Simulation summary

Ge1 Ti1 V1 (Pmm2); TASK; calculated band gap E<sub>g</sub> 0.0 eV
Pb3Sn2ZnTe6 (C2/m); HSE06; calculated band gap E<sub>g</sub> 0.5 eV
Ba2 O6 Sn1 Zr1 (Fm-3m), at 3 GPa; r2SCAN+rVV10; calculated band gap E<sub>g</sub> 5.1 eV; vs measured: BaZr0.5Sn0.5O3 (alloy, Pm-3m) at ambient pressure: band gap = 4.2 eV (UV-vis diffuse reflectance at room temperature)
Hf1 Ni6 Sb1 (P4/mmm); r2SCAN+SOC; calculated band gap E<sub>g</sub> 0.0 eV
Mg1 Sc2 (Cmcm); PBEsol; calculated band gap E<sub>g</sub> 0.0 eV
Pt1 S6 Sn1 Zr1 (P3m1), shear strain of +0.75% between the [11-20] and [1-100] directions; LDA; calculated band gap E<sub>g</sub> 0.5 eV
Si2CGe (P3m1), +0.8% biaxial strain in the (0001) plane; GFN1-xTB (tight binding); calculated band gap E<sub>g</sub> 0.0 eV
B1 Cl1 Se1 (Amm2); HSE06+D3; calculated band gap E<sub>g</sub> 2.9 eV
CaMg2Bi2 (P-3m1); r2SCAN-L; calculated band gap E<sub>g</sub> 1.0 eV
Cd5 Hg1 S5 Se1 (P3m1); HSE06; calculated band gap E<sub>g</sub> 1.1 eV
Au1 La1 O3 (Ama2); DD-RSH-CAM; calculated band gap E<sub>g</sub> 4.6 eV
monocalcium aluminate (P2<sub>1</sub>/m), ε<sub>biax</sub> = +1.6% in the (001) plane, all other strains zero; LDA; calculated band gap E<sub>g</sub> 5.0 eV
Ba2IrO4 (I4/mmm), -0.5% uniaxial strain along [110]; TM; calculated band gap E<sub>g</sub> 0.0 eV; vs measured: Ba2IrO4 (I4/mmm): band gap = 0.11 eV (film, 295 K, optical absorption edge)
Cu3 Ti1 (P6<sub>3</sub>/mmc), at the lattice parameters of TiRh<sub>3</sub>; PBEsol; calculated band gap E<sub>g</sub> 0.0 eV
SbAsBi6 (R3m); HSEsol; calculated band gap E<sub>g</sub> 0.0 eV
In1 N3 Sc1 Y1 (P3m1), (10-10) biaxial strain, ε = -1.5%; HSE06; calculated band gap E<sub>g</sub> 2.2 eV